Q: What does DFT (PBEsol) give for hexagonal NbCu in P63/mmc (remark: without LO-TO splitting)?
A: The highest zone-center phonon frequency is 338 cm-1.

Q: What does DFT (PBE) give for tetragonal ordered Sc0.5Al0.5N in P4/mmm (under uniaxial strain of +3.6% in the [110] direction)?
A: The volume is 10 Å³/atom.

Q: What does PET-OMAD-S (machine-learned potential) give for tetragonal CaC2 in I4/mmm?
A: The lowest optical phonon at the zone centre (negative if imaginary) is 222.1 cm⁻¹.

Q: What does RPBE give for trigonal Nb4Al2CN in P-3m1?
A: The volume is 15 Å³/atom.

Task: estimate the DFT-LDA result for tetragonal Al2BP3 in I-4m2 (under uniaxial strain of +1% in the [100] direction).
Answer: hole mass (harmonic mean over directions) 0.336 m_e

Q: What does DFT (PBEsol) give for tetragonal Cu2RhPt in P4mm?
A: The formation energy is 0.0 eV/atom.

Experiment gives Rb2Se (Fm-3m) at ambient pressure a volume of 42.97 Å³/atom (diffraction).
Q: What does DFT (PBEsol) give for antifluorite Rb2Se in Fm-3m (under an applied pressure of 0.5 GPa)?
A: The volume is 41 Å³/atom.

Task: estimate the DFT (PBEsol) result for cubic Pt in Fm-3m (+4.5% [110] uniaxial strain, lateral dimensions fixed).
Answer: mean distance to the nearest neighbour 2.770 Å, shortest distance from Pt to its first shell of neighbours 2.770 Å and longest distance from Pt to its first shell of neighbours 2.895 Å

Experiment gives Rb (Im-3m) at ambient pressure a band gap of 0 eV (a metal, no gap).
Q: What does DFT (PBE) give for cubic Rb in Im-3m (under an applied pressure of 3 GPa)?
A: The computed band gap is 0.0 eV.

Measurements on CoSe2 (Pa-3) find a density of 7.1618 g/cm³ (300 K) and a = 5.859 Å.
Q: What does DFT (PBEsol) give for cubic CoSe2 in Pa-3?
A: The density is 7.648 g/cm³, the mean distance to the nearest neighbour is 2.370 Å, the lattice constant a is 5.732 Å and the mean distance from the Co site to its 6 nearest neighbours is 2.370 Å.

Q: What does DFT (PBEsol) give for cubic TiCoBi in F-43m?
A: The bulk modulus is 138 GPa.

Q: What does PET-OMAD-S (machine-learned potential) give for calcite (CaCO3) (-0.8% (0001) biaxial strain)?
A: The energy relative to the unstrained cell is 0.709 meV/atom and the mean in-plane stress, positive in tension is -1.192 GPa.

Task: estimate the DFT (PBEsol) result for rhombohedral Ta2NbN3 in R32.
Answer: formation energy -1.4 eV/atom

Task: estimate the PW91 result for rhombohedral KYS2 in R-3m (-1.5% (0001) biaxial strain).
Answer: computed smallest direct gap 2.912 eV

Task: estimate the DFT (PBEsol) result for tetragonal ZrO2 (+1% (001) biaxial strain).
Answer: energy relative to the unstrained cell 3.577 meV/atom and mean in-plane stress, positive in tension 5.501 GPa

Q: What does r2SCAN meta-GGA give for trigonal ZrSiC2 in P3m1?
A: The density is 4.452 g/cm³, the mean distance to the nearest neighbour is 1.954 Å, the lattice constant a is 3.378 Å, the lattice constant c is 5.410 Å and the mean distance from the Zr site to its 4 nearest neighbours is 2.142 Å.

Q: What does PET-OMAD-S (machine-learned potential) give for tetragonal ordered Ga0.25Al0.75N in P-4m2?
A: The volume is 11 Å³/atom.

Q: What does r2SCAN meta-GGA give for tetragonal WGeTa in I4mm?
A: The volume is 16 Å³/atom.

Q: What does PET-OMAD-S (machine-learned potential) give for tetragonal BPSe4 in I-4?
A: The bulk modulus is 28 GPa.

Q: What does r²SCAN+D3(BJ) give for MgZnO2 in P-6m2 (-3% biaxial strain in the (0001) plane)?
A: The hole mass (harmonic mean over directions) is 1.020 m_e.

Q: What does DFT (PBE) give for fcc In?
A: The density of states within about 0.4 eV of the Fermi level is 0.496 states/eV per atom.

In the lab, Ag2S (P21/c) shows a volume of 18.93 Å³/atom (diffraction).
Task: estimate the DFT (PBE) result for cubic Ag2S in Pn-3m.
Answer: volume 27 Å³/atom

Experimentally, SrTe (Fm-3m) has a smallest direct gap of 3.6 eV (optical spectroscopy).
Task: estimate the HSE06@PBE result for NaCl-type SrTe.
Answer: computed band gap 2.4 eV

Task: estimate the r²SCAN+SOC result for half-Heusler TiPtGe in F-43m (under an applied pressure of 3 GPa).
Answer: volume 17 Å³/atom